First-principles data

DFT-HSE06 gives AlSb (aluminum antimonide) (F$\bar{4}$3m) (+1.5% biaxial strain in the (110) plane) a calculated E$_{g}$ of 1.66 eV. Measurements on unstrained AlSb (F-43m) find a band gap of 1.6 eV.
DFT-HSE06 gives rocksalt scandium monosulfide (Fm$\bar{3}$m) (+1.2% uniaxial strain along [110]) a calculated E$_{g}$ of 0.00 eV. Experiment gives unstrained ScS (Fm-3m) a band gap of 0 eV (a metal, no gap).
HSE03+SOC gives MgPt6Ga (P4/mmm) a calculated E$_{g}$ of 0.00 eV.
OFR2 predicts that CsRbSiH6 (F-43m) has a calculated E$_{g}$ of 2.49 eV.
HSEsol predicts that Pt$_{5}$Sn (P$\bar{1}$) has a calculated E$_{g}$ of 0.00 eV.
rev-vdW-DF2 gives HfNi4 (I4/m) (on the lattice of TaNi4) a calculated E$_{g}$ of 0.00 eV.
DFT (LDA) predicts that CaRh3SnGe (P-6m2) has a calculated E$_{g}$ of 0.00 eV.
HISS+SOC predicts that fluorite-type strontium chloride (Fm$\bar{3}$m) (-1.6% uniaxial strain along [110]) has a calculated E$_{g}$ of 7.30 eV. When unstrained SrCl2 (Fm-3m) is measured, the band gap is 7.5 eV (Cl K and L2).
DFT-HSE06 gives Ga3In2Bi5 (I-4m2) (+1.6% biaxial strain in the (100) plane) a calculated E$_{g}$ of 0.00 eV.
DFT-r2SCAN gives AgPt$_{2}$Cu (Pmmm) a calculated E$_{g}$ of 0.00 eV.
DFT-HSE06 gives TaNbAsBi (Pmm2) a calculated E$_{g}$ of 0.00 eV.
SCAN gives Ti$_{2}$N (dititanium nitride) (Cmcm) a calculated E$_{g}$ of 0.00 eV.
DFT-r2SCAN predicts that Pb2MgSnS4 (Pmm2) (on the lattice of Pb2CdSnS4) has a calculated E$_{g}$ of 0.00 eV.
DFT-HSE06 predicts that FeGa (Cmcm) (remark: not the ground state) has a calculated E$_{g}$ of 0.00 eV.
DFT-HSE06 gives Ti3Rh (Pm-3n) a calculated E$_{g}$ of 0.00 eV.
DFT-r2SCAN gives PtAlGe (F-43m) a calculated E$_{g}$ of 0.00 eV.